Calculated properties

Formula	Space group	System	Method	Volume per atom [Å³/atom]	expt.
YNbO4 (yttrium niobium oxide)	P21/c, monoclinic	-	AM05	13.2	YNbO4 (C2/c): volume = 12.36 Å³/atom (diffraction)
ordered Mg0.5Zn0.5O	P4/nmm, tetragonal	under 1.5 GPa pressure	DFT-PBEsol	9.5	-